DFT results

Within PW91, the Tl₂CdGeTe₄ (100) surface [I4̄2m] (t_film = 12.5 Å) (remark: doubtful: it includes the strain energy of another functional's geometry) is found to have a surface energy γ of 0.17 J m⁻².
BaCd2CTe [P3m1] was studied in PBE, where its average volume per atom equals 26.5 Å3/atom.
Within r²SCAN, the Hf₃Co₂Ge₃ (001) surface [Cmcm] (t_film = 19.7 Å) (remark: doubtful: it includes the strain energy of another functional's geometry) is found to have a surface energy γ of 1.77 J m⁻².
Within HSE06@PBE, the (11-20) surface of Li2TaNbO6 [R-3] (7.8 Å film) is found to have an electron affinity of 3.50 eV.
Antimony on the tellurium site (Sb(Te)) (next to 2 Cd and 2 Hg) in Cd₂HgSeTe₂ [Imm2] (1-in-10 replacement) was studied in PBE, where its unit cell dimension a equals 4.587 Å, its unit-cell edge length b equals 4.606 Å, its c lattice constant equals 19.40 Å, its average distance from the dopant site to its 4 nearest neighbors equals 2.768 Å and its relative variation of the volume per atom equals -0.403 %.
A thin film exposing the (112̄0) face of GeTe (with a thickness of about 13 Å) was studied in rev-vdW-DF2, where its theoretical band gap equals 0.65 eV.
The (010) surface of Cs2HfS3 [P21/m] (7.7 Å film) was studied in PBE (remark: doubtful: it includes the strain energy of another functional's geometry), where its surface energy γ equals 0.02 J m⁻².
Within PET-OMat-S (machine-learned potential), a neutral hydrogen interstitial defect (Hᵢ) in TiSi₃C₄ [R3m] (32-atom cell, chemical potentials of the pure elements) is found to have a defect formation enthalpy ΔHf of 0.15 eV.
CsAgBr₂ [P2₁/m] was studied in PBEsol, where its unit cell dimension a equals 4.585 Å, its unit-cell edge length b equals 5.769 Å and its c lattice constant equals 10.11 Å.
Within PET-OMat-S (machine-learned potential), CoAl2 [I4/mmm] (remark: without LO-TO splitting) is found to have a top zone-centre optical mode of 432 cm-1.
ordered GaSe₀.₈₇₅S₀.₁₂₅ [Cm] was studied in PBE+D3(BJ), where its directional harmonic mean hole mass ⟨1/mh*⟩⁻¹ equals 0.226 m0.
Within PBEsol, mercury on the gallium site (Hg(Ga)) (site 2 of 2) in ordered Ga₀.₇₅Al₀.₂₅As [P4̄m2] (+1% (001) epitaxial strain, dopant fraction 1/12) is found to have an energy of substitution of 1.43 eV.
In the lab, Al2O3 (phase not stated) shows an electron affinity of 1.92 eV. Within PBEsol, the theta-Al₂O₃ (100) surface (t_film = 17.4 Å) is found to have an electron affinity of 2.77 eV.
The (010) surface of TiSi [Cmmm] (6.3 Å film) was studied in PBE, where its E_vac − EF equals 3.56 eV.
A sheet of Hf2ZrS3Se3 [Cm] (1 layer) was studied in LDA, where its ionisation energy equals 5.92 eV.
Within r²SCAN, GeSi₂O₆ [C222] is found to have an average volume per atom of 14.5 Å3/atom.
the Zn₂Al₃ (001) surface [C2/m] (t_film = 11.9 Å) was studied in PBEsol, where its electronic density of states near the Fermi level (within about 0.2 eV) equals 0.381 states/eV per atom.
the ordered Cd₀.₅Zn₀.₅O (112̄0) surface [P3m1] (t_film = 10.1 Å) was studied in HSE06+D3(BJ), where its ionisation energy equals 6.60 eV.
Within SevenNet-l3i5 (machine-learned potential), the Ti₄Al₂CN (101̄0) surface [P3̄m1] (t_film = 13.0 Å) is found to have a surface energy γ of 1.99 J m⁻².
Within rev-vdW-DF2, aluminum on the tin site (Al(Sn)) in SnPtSe₄ [P3̄m1] (1-in-4 replacement) is found to have a unit cell dimension a of 3.811 Å, a c lattice constant of 10.73 Å, an average distance from the dopant site to its 6 nearest neighbors of 2.607 Å and a relative variation of the volume per atom of -3.407 %.
Within r²SCANh, the ordered InP₀.₆Sb₀.₄ (100) surface [I4̄m2] (t_film = 8.7 Å) is found to have a theoretical band gap of 1.38 eV.
A neutral O interstitial in Fe3Ni2 [C2/m] (30-atom cell, Ni-rich) was studied in r²SCAN (remark: doubtful: it includes the strain energy of another functional's geometry), where its defect formation enthalpy ΔHf equals -0.90 eV.
the zinc blende Sn₀.₅Ge₀.₅ (110) surface (6.6 Å film with H-terminated surfaces) was studied in PBE, where its electron affinity equals 3.82 eV.
Within LDA, the ordered Cd₀.₅Hg₀.₅S₀.₅Se₀.₅ (112̄0) surface [P3m1] (t_film = 8.4 Å) is found to have an ionisation energy of 5.87 eV.
Experiment gives Ni3Mn (Pm-3m) a saturation moment per atom of 1.02 μB (atomically ordered). L12 Ni3Mn [Pm-3m] was studied in PBEsol, where its magnetic moment per atom equals 1.13 μB per atom.
Within r²SCAN+rVV10, Cu substituting for Ga in B2 CoGa [Pm-3m] (1 in 16) (remark: doubtful: it includes the strain energy of another functional's geometry) is found to have an energy of substitution of 0.60 eV.
Within r²SCAN, Zr₃VC₄ [Pm3̄m] is found to have an electronic density of states near the Fermi level (within about 0.4 eV) of 0.354 states/eV per atom.
Within PBE, the D03-ordered Fe₃Al (110) surface (t_film = 8.1 Å) is found to have a magnetic moment per atom of 1.66 μB per atom.
Within PBEsol, ordered Sc₀.₆In₀.₄N [Immm] is found to have an average volume per atom of 11.7 Å3/atom.
Experimentally, WS2 (P63/mmc) has a band gap of 2.19 eV (film, 2 layers, UPS and inverse photoemission). An ultrathin sheet of tungstenite (WS₂) [P6₃/mmc] (5-layer-thick film) was studied in HSE06@PBE, where its theoretical band gap equals 1.59 eV.
Within LDA, ordered Si₀.₁₂₅Ge₀.₈₇₅ [P4̄3m] is found to have an average volume per atom of 22.3 Å3/atom.
the ordered GaP₀.₄As₀.₄Sb₀.₂ (010) surface [Cm] (t_film = 4.0 Å) was studied in PBEsol, where its ionisation energy equals 5.25 eV.